Simulation summary

| Crystal | Symmetry | System | Functional | Remark | Result | experimental value |
|---|---|---|---|---|---|---|
| ScB12 | Fm-3m | at 6 GPa | MACE-MPA-0 (machine-learned potential) | - | volume 7.6 Å³ per atom | ScB12 (Fm-3m) at ambient pressure: volume = 7.80 Å³/atom (diffraction) |
| NiGe2P3 | Cm | on the lattice of NiSi2P3 | r²SCAN | - | density of states within about 0.4 eV of the Fermi level 0.241 states/eV per atom | - |
| L12 NpGa3 | - | - | PBEsol+SOC | - | magnetic moment 0.00 μB per atom | - |
| tellurium dioxide (TeO2) | C2/c | under +4.5% shear between [100] and [010] | HSE06+D3 | doubtful: the k-points may have missed a band edge, or a crossing of bands | theoretical smallest direct gap 4.784 eV | unstrained TeO2 (alpha-TeO2 (paratellurite), P41212): smallest direct gap = 3.79 eV (powder, diffuse reflectance spectroscopy) |